DFT results

Li2CN2 (I4/mmm), +1% biaxial strain in the (001) plane by PBEsol → lattice constant a 3.694 Å, lattice constant c 8.638 Å, density 1.518 g/cm³, mean distance to the nearest neighbour 1.568 Å, shortest distance from N to its first shell of neighbours 1.236 Å, longest distance from N to its first shell of neighbours 1.236 Å [experiment: unstrained Li2CN2 (tetragonal, I4/mmm): a = 3.69, c = 8.67 Å, density = 1.51 g/cm³]
BaNb2O6 (barium metaniobate) (Pmma), (010)-plane biaxial strain: -1.6% by r2SCAN → lattice constant a 10.34 Å, lattice constant b 3.939 Å, lattice constant c 6.061 Å, density 5.640 g/cm³, mean distance to the nearest neighbour 2.038 Å, shortest distance from Ba to its first shell of neighbours 2.762 Å [experiment: unstrained BaNb2O6 (orthorhombic): density = 5.44 g/cm³ (298 K)]
HfZrTiSe6 (P312) by r²SCAN+rVV10 → lattice constant a 6.417 Å, lattice constant c 6.161 Å, density 5.981 g/cm³, mean distance to the nearest neighbour 2.603 Å
Heusler GdAg2In by PBEsol → lattice constant a 6.921 Å, density 9.772 g/cm³, mean distance to the nearest neighbour 2.997 Å, shortest distance from Gd to its first shell of neighbours 2.997 Å, longest distance from Gd to its first shell of neighbours 2.997 Å [experiment: a = 6.965 Å (diffraction)]
Fe2IrAl3 (P4/mmm) by r2SCAN → lattice constant a 2.916 Å, lattice constant c 8.595 Å, density 8.742 g/cm³, mean distance to the nearest neighbour 2.493 Å
ordered Ga0.5Al0.5N (P-3m1) by HSE06+D3 → lattice constant a 3.285 Å, lattice constant c 8.875 Å, density 4.994 g/cm³, mean distance to the nearest neighbour 1.897 Å
Ni3AuIn2 (P6/mmm) by r2SCAN → lattice constant a 5.148 Å, lattice constant c 4.354 Å, density 10.02 g/cm³, mean distance to the nearest neighbour 2.594 Å
Pt8Sn (I4/mmm) by r2SCAN → lattice constant a 8.421 Å, lattice constant c 3.995 Å, density 19.68 g/cm³, mean distance to the nearest neighbour 2.804 Å
Rb4SiO4 (rubidium orthosilicate) (P-1), uniaxial [100] strain of -3% by r2SCAN → lattice constant a 6.532 Å, lattice constant b 6.763 Å, lattice constant c 9.419 Å, density 4.038 g/cm³, mean distance to the nearest neighbour 2.142 Å, shortest distance from Rb to its first shell of neighbours 2.670 Å
ScAg2GaS4 (C2), I-4-type ordering by r2SCAN → lattice constant a 8.107 Å, lattice constant b 11.12 Å, lattice constant c 5.732 Å, density 4.167 g/cm³, mean distance to the nearest neighbour 2.372 Å
CoCu11 (C2/m), (010)-plane biaxial strain: +1.5% by r2SCAN → lattice constant a 8.522 Å, lattice constant b 7.530 Å, lattice constant c 4.443 Å, density 8.974 g/cm³, mean distance to the nearest neighbour 2.509 Å, shortest distance from Co to its first shell of neighbours 2.511 Å
AuCl3 (gold(III) chloride) (P2_1/c), (001)-plane biaxial strain: +2% by r²SCAN+D3(BJ) → lattice constant a 6.602 Å, lattice constant b 11.15 Å, lattice constant c 6.256 Å, density 4.776 g/cm³, mean distance to the nearest neighbour 2.283 Å, shortest distance from Au to its first shell of neighbours 2.257 Å [experiment: AuCl3 (P21/c): a = 6.57, b = 11.04, c = 6.44 Å (X-ray cell quoted from Acta Cryst. 11, on the paper's own axes); unstrained AuCl3 (P21/c): density = 4.7 g/cm³]
GePb8C3 (P3m1), (0001)-plane biaxial strain: +1% by r²SCAN+rVV10 → lattice constant a 3.658 Å, lattice constant c 27.44 Å, density 9.224 g/cm³, mean distance to the nearest neighbour 2.451 Å, shortest distance from C to its first shell of neighbours 1.848 Å, longest distance from C to its first shell of neighbours 2.286 Å
Ag8In3Sn (R3m) by r2SCAN (remark: doubtful: the k-mesh, or the interpolation on it, may be too coarse) → lattice constant a 5.556 Å, lattice constant c 27.10 Å
delafossite silver aluminate (R-3m), uniaxial [1-100] strain of -0.8% by HSE06 → lattice constant a 2.873 Å, lattice constant c 18.34 Å, density 6.305 g/cm³, mean distance to the nearest neighbour 1.958 Å, shortest distance from Al to its first shell of neighbours 1.910 Å, longest distance from Al to its first shell of neighbours 1.922 Å [experiment: unstrained AgAlO2 (3-layer polytype, R-3m): a = 2.89, c = 18.27 Å (powder)]
Li6PO5I (F-43m) by HSE06 → lattice constant a 8.399 Å, density 3.133 g/cm³, mean distance to the nearest neighbour 1.870 Å, shortest distance from I to its first shell of neighbours 2.974 Å, longest distance from I to its first shell of neighbours 2.974 Å
IrO3 (iridium trioxide) (R-3c), (11-20)-plane biaxial strain: -2% by r2SCAN → lattice constant a 4.765 Å, lattice constant c 12.53 Å, density 9.577 g/cm³, mean distance to the nearest neighbour 1.906 Å, shortest distance from O to its first shell of neighbours 1.902 Å, longest distance from O to its first shell of neighbours 1.917 Å
BaAl2HfO6 (R-3) by r2SCAN → lattice constant a 5.118 Å, lattice constant c 18.87 Å, density 5.418 g/cm³, mean distance to the nearest neighbour 1.989 Å
MoCr2C (Cmcm) by r2SCAN → lattice constant a 2.929 Å, lattice constant b 8.530 Å, lattice constant c 6.709 Å, density 8.398 g/cm³, mean distance to the nearest neighbour 2.130 Å
LaAlTeSe (Pm), uniaxial [010] strain of -2.25% by HSE06 → lattice constant a 4.413 Å, lattice constant b 12.61 Å, lattice constant c 6.157 Å, density 5.765 g/cm³, mean distance to the nearest neighbour 2.720 Å, shortest distance from Se to its first shell of neighbours 2.473 Å
Hf5In2N3 (R-3m) by r2SCAN → lattice constant a 3.203 Å, lattice constant c 52.59 Å, density 12.41 g/cm³, mean distance to the nearest neighbour 2.412 Å
SrGa2 (strontium digallide) (P6/mmm), uniaxial [1-100] strain of +4.5% by r2SCAN → lattice constant a 4.447 Å, lattice constant c 4.747 Å, density 4.760 g/cm³, mean distance to the nearest neighbour 2.825 Å, shortest distance from Sr to its first shell of neighbours 3.447 Å, longest distance from Sr to its first shell of neighbours 3.527 Å [experiment: unstrained SrGa2 (AlB2 type, P6/mmm): a = 4.344, c = 4.732 Å]
PuNTe (P4/nmm), +2% biaxial strain in the (001) plane by PBEsol → lattice constant a 3.934 Å, lattice constant c 7.206 Å, density 11.48 g/cm³, mean distance to the nearest neighbour 2.562 Å, shortest distance from N to its first shell of neighbours 2.240 Å, longest distance from N to its first shell of neighbours 2.240 Å
Mn2Ag2AsS6 (C2/m), no spin by PBEsol → lattice constant a 6.100 Å, lattice constant b 9.543 Å, lattice constant c 7.079 Å, density 4.859 g/cm³, mean distance to the nearest neighbour 2.263 Å